[r2SCAN+rVV10] CaGeBi [Cmcm]: imaginary part of the interband dielectric function at 3 eV = 12, imaginary part of the interband dielectric function at 5 eV = 7.1
[r2SCAN] Ir2RhAc4 [C2/m, no. 12]: actinium 6d occupation number per atom = 2.1, barycentre of the filled part of the Ac 6d band referenced to the Fermi energy = -2.37 eV, actinium 5f occupation number per atom = 0.3, barycentre of the filled part of the Ac 5f band referenced to the Fermi energy = -2.22 eV, rhodium 4d occupation number per atom = 8.4, barycentre of the filled part of the Rh 4d band referenced to the Fermi energy = -2.18 eV
[r2SCAN] TiHfCe2N5 [Cmc21, no. 36]: magnetization M = 0.00 μB per atom
[r2SCAN shifted to the HSE06 gap] TcLi5N4 [Pmmn, no. 59]: refractive index extrapolated to infinite wavelength = 2.32, high-frequency dielectric constant = 5.38, n(589 nm) = 2.46, double refraction at long wavelengths = 0.129, birefringence Δn at 589 nm = 0.152, Abbe value = 12
[r2SCAN] Pd2LaSrP2 [P63/mmc, no. 194]: lanthanum 5d occupation number per atom = 2.0, lanthanum 4f occupation number per atom = 0.2, barycentre of the filled part of the La 4f band referenced to the Fermi energy = -1.86 eV, palladium 4d occupation number per atom = 9.3, barycentre of the filled part of the Pd 4d band referenced to the Fermi energy = -3.26 eV, phosphorus 3p occupation number per atom = 4.1
[r2SCAN] AlEr2 [Pnma, no. 62]: reflectance at 450 nm = 48 %, reflectance at 550 nm = 53 %, reflectance at 633 nm = 52 %, reflectance at 650 nm = 53 %
[r2SCAN+U] FeSO4·2H2O [Pccn]: volume = 9.3 Å^3/atom [lab value: volume 9.17 Å³/atom (293 K, diffraction)]
[r2SCAN] Fe2N [P-1, no. 2]: bare plasma frequency ωpl = 2.13 eV, Fermi-surface rms average of vF = 1.94 ×10⁵ m/s, ρ0 × λ = 22.3 ×10⁻¹⁶ Ω m², smallest intraband plasma frequency = 2.00 eV, ħω_p (max) = 2.20 eV, product of resistivity and electron mean free path along the most favourable axis = 20.9 ×10⁻¹⁶ Ω m²
[r2SCAN] Pt4Pd8Ca [I4/mmm, no. 139]: resistivity × MFP, worst axis = 14.7 ×10⁻¹⁶ Ω m²
[r2SCAN] MgCd3C4O12 [R-3, no. 148]: ΔE_hull = 2 meV/atom, energy of cohesion = 5.16 eV atom⁻¹, mass per unit volume = 4.59 g/cm^3
[r2SCAN+rVV10] HoLa2Tl3S6 [C2/m, no. 12]: Ho–S nearest-neighbor distance = 2.74 Å, La–S nearest-neighbor distance = 2.88 Å, Tl–S nearest-neighbor distance = 3.20 Å
[HSE06] VLuO4 [Cmcm, no. 63]: calculated band gap Eg = 4.86 eV [lab value: VLuO4 (I41/amd): band gap 3.79 eV (normal-incidence reflectance maximum)]
[r2SCAN+rVV10] Ag3Te2Cl [P-1, no. 2]: ΔE_hull = 60 meV/atom, energy of cohesion = 2.85 eV atom⁻¹, mass per unit volume = 6.71 g/cm^3, formation energy per atom including spin-orbit coupling = -0.210 eV atom⁻¹
[r2SCAN] Ni5GeAs2 [Immm]: nickel 3d occupation number per atom = 8.9, barycentre of the filled part of the Ni 3d band referenced to the Fermi energy = -2.21 eV, germanium 4s occupation number per atom = 1.6, barycentre of the filled part of the Ge 4s band referenced to the Fermi energy = -9.53 eV, germanium 4p occupation number per atom = 3.0, barycentre of the filled part of the Ge 4p band referenced to the Fermi energy = -4.38 eV
[r2SCAN] LaZn5Ga7 [Imm2]: density of states at the Fermi level = 0.33 per eV per atom
[r2SCAN+rVV10] HfY3Rb3S8 [R-3m, no. 166]: ΔE_hull = 3 meV/atom, energy of cohesion = 5.23 eV atom⁻¹, mass per unit volume = 3.81 g/cm^3, formation energy per atom including spin-orbit coupling = -2.112 eV atom⁻¹
[r2SCAN] CuMgScS3 [P21/m]: second-order elastic constant C44 = 17.5 GPa, second-order elastic constant C55 = 39.1 GPa, second-order elastic constant C66 = 9.4 GPa, second-order elastic constant C15 = -5.4 GPa, second-order elastic constant C25 = -0.2 GPa, second-order elastic constant C35 = 4.0 GPa
[r2SCAN] ZnO [Pnma, no. 62]: effective electron mass in the b direction = 0.20 m0, me*[100] = 0.20 m0, c-axis electron effective mass = 0.25 m0 [lab value: ZnO (wurtzite, P63mc): electron mass 0.247 m_e (in the basal plane, bare band mass at conduction band minimum, method of four coefficients), electron mass 0.28 m_e (along c, 300 K)]
[r2SCAN] AlNb2Ti6 [C2/m, no. 12]: bare Drude plasma energy = 2.58 eV, lowest principal unscreened plasma frequency = 2.32 eV, lowest plasmon excitation energy = 17.81 eV, −ε1/ε2 at 633 nm = 0.20, solar absorptivity of the opaque material = 37 %, daylight transmission at 10 nm thickness = 22 %
[HSE06] V3SrTl2F12 [C2/m, no. 12]: calculated band gap Eg = 0.00 eV
[r2SCAN] SrZrF6 [R-3m]: electric field gradient (EFG) Vzz at strontium nuclei = 7.53 ×10²¹ V/m², (Vxx − Vyy)/Vzz at the Sr site = 0.00, abs(CQ) for Sr = 55.5 MHz, maximum strontium nuclear quadrupole resonance (NQR) frequency = 9.25 MHz, electric field gradient (EFG) Vzz at zirconium nuclei = -7.02 ×10²¹ V/m², (Vxx − Vyy)/Vzz at the Zr site = 0.00
[r2SCAN] Bi2In9Zn [P4/mmm, no. 123]: enthalpy of formation = 0.05 eV atom⁻¹
[r2SCAN] PdYAsO [P4/nmm, no. 129]: volume = 16.8 Å^3/atom
[r2SCAN] SmMnSi [P4/nmm]: solar absorptivity of the opaque material = 50 %, daylight transmission at 10 nm thickness = 26 %, spectral width of the hyperbolic regime = 0.00 eV, interband ε2 averaged over 800–2500 nm = 25